At the DFT-PBEsol level, L12 HfRh3 shows a density of states within about 0.4 eV of the Fermi level of 0.886 states/eV per atom. At the DFT-PBEsol level, ordered MgAl0.25In0.75PO5 (space group #1) (remark: doubtful: the cell and its end members may not have kept one structure) shows an energy of mixing from MgAlPO5 and MgInPO5 in the P21/c structure of 17.56 meV/atom. According to PBE+D3(BJ), a (010) slab of AgAu2 (space group #71) (8.2-Å-thick slab) has a work function of 4.7 eV. At the DFT-PBE level, a neutral Pt-on-Se antisite in a sheet of PtSe2 (36-atom cell) shows a height between the outermost atoms of 2.692 Å, a mean outward shift of the defect site's first shell of neighbours of 0.007 Å and a largest shift of a host atom of 0.030 Å. According to HSE06@PBE, a sheet of Mo2Se3Te (space group Pmc21) (2 layers) has a computed band gap of 1.4 eV. When Mo2Se3Te (alloy, P63/mmc) is measured, the optical gap is 1.42 eV (1 layer, photoluminescence peak). At the DFT-PBE level, ordered InP0.5Sb0.5 (space group #115) (remark: doubtful) shows a shear modulus (Hill average) of 21.43 GPa, a Young's modulus (Hill average) of 55.60 GPa, an elastic constant C11 of 74.36 GPa, an elastic constant C12 of 27.94 GPa, an elastic constant C13 of 34.71 GPa and an elastic constant C33 of 68.58 GPa. According to DFT-PBEsol, Pt-site Sb (Sb_Pt) in Cs2PtH6 (space group #225) (1 out of 4) has a computed widest gap near the Fermi level of 2.502 eV and a computed gap between filled and empty levels of 0.000 eV. According to DFT (LDA), the (001) surface of Ni3Bi4 (space group C2/m) (16.6 Å film) has a computed band gap of 0.0 eV. At the PBE+D3 level, Cd3TeSSe (space group #8) (remark: doubtful: it includes the strain energy of another functional's geometry) shows an energy of formation of -0.6 eV/atom. According to DFT (r2SCAN), the (110) surface of NbW4 (space group I4/mmm) (4.5 Å film) has a surface energy of 3.2 J/m2. At the r2SCAN+D3(BJ) level, TiMoS2Se2 (space group P3m1) shows a density of states within about 0.4 eV of the Fermi level of 0.263 states/eV per atom. At the DFT (r2SCAN) level, a (11-20) slab of ordered WGe0.5Si0.5 (space group #187) (7.8-Å-thick slab) shows a surface energy of 2.4 J/m2. According to rev-vdW-DF2, a nanosheet of ordered GeS0.5Se0.5 (space group #11) (2-layer-thick film) has an electron affinity of 3.7 eV. At the hybrid DFT (HSE06) level, MnCdV2O7 (space group #5) (remark: not the ground state) shows a largest spin moment on one atom of 3.894 μB. At the optB88-vdW level, CsSnI2Cl (space group #123) (remark: doubtful: the cell and its end members may not have kept one structure) shows an energy of mixing from CsSnI3 and CsSnCl3 in the Pm-3m structure of 5.722 meV/atom. At the HSE06@PBE level, a (100) slab of HInO2 (space group #31) (13.3-Å-thick slab) shows an ionization energy of 7.8 eV. According to DFT-PBEsol, B-site S (S_B) in hexagonal ReB2 (1 out of 16) has a density of states within about 0.4 eV of the Fermi level of 0.164 states/eV per atom. According to rSCAN, a neutral Ti vacancy in TiH (space group Fm-3m) (54-atom cell, H-rich) (remark: doubtful: it includes the strain energy of another functional's geometry) has a defect formation energy of 1.0 eV. According to DFT-PBEsol, a (0001) slab of hexagonal NbSi2 (4.4-Å-thick slab) has a work function of 4.4 eV. In the lab, NbSi2 (P6222) shows a work function of 4.2 eV. At the DFT (LDA) level, a neutral vacancy on the Ti sublattice (V_Ti) in TiSnS2Te2 (space group #156) (24 atoms/cell) shows a density of states within about 0.4 eV of the Fermi level of 0.426 states/eV per atom. At the DFT-PBE level, the (001) surface of θ-Al2O3 (space group C2/m) (22.0 Å film) shows an ionization energy of 6.5 eV. At the DFT (r2SCAN) level, ordered Zr0.25Ti0.75Si (space group #6) shows a density of states within about 0.4 eV of the Fermi level of 0.361 states/eV per atom. According to DFT (LDA), Li4Fe4S4Te3Se (space group P3m1) has a density of states within about 0.4 eV of the Fermi level of 0.637 states/eV per atom and an energy of mixing from LiFeSSe and LiFeSTe in the P3m1 structure of -3.479 meV/atom. At the WC level, a (0001) slab of Sc3Cd (space group #194) (7.8-Å-thick slab) shows a density of states within about 0.2 eV of the Fermi level of 2.030 states/eV per atom. According to DFT-PBEsol, the (110) surface of Cu (space group Fm-3m) (3.9 Å film) has a computed band gap of 0.0 eV. Measurements on bulk Cu (Fm-3m) find a band gap of 0 eV (a metal, no gap). According to DFT-PBE, a (001) slab of rock-salt LaAs (space group #225) (15.5-Å-thick slab) has a mean distance to the nearest neighbour of 3.053 Å, a distance between the film's outermost nuclei of 12.35 Å and a shortest distance between two atoms of 3.006 Å. At the DFT-PBEsol level, Sb-site Sn (Sn_Sb) in CuAu-I-type GaAs0.5Sb0.5 (Sn doping level: 25%) shows a lattice constant a of 4.147 Å, a lattice constant c of 5.937 Å, a mean distance from the doped site to its 4 nearest neighbours of 2.583 Å and a change in volume per atom of -0.163 %. According to DFT (LDA), the (010) surface of Hg2Zn3SeTe4 (space group Imm2) (6.5 Å film) has a computed band gap of 0.7 eV. According to AM05, a nanosheet of BiSbSTe2 has a computed widest gap near the Fermi level of 0.800 eV and a computed gap between filled and empty levels of 0.800 eV. At the DFT-PBEsol level, a (001) slab of frohbergite (FeTe2) (9.6-Å-thick slab) (remark: doubtful) shows a surface energy of 1.2 J/m2. At the DFT-PBEsol level, L10 NiPt (space group #123) shows a volume of 13 Å³/atom. According to DFT-PBE, LiAg (space group #166) has a lattice constant a of 2.925 Å and a lattice constant c of 13.50 Å.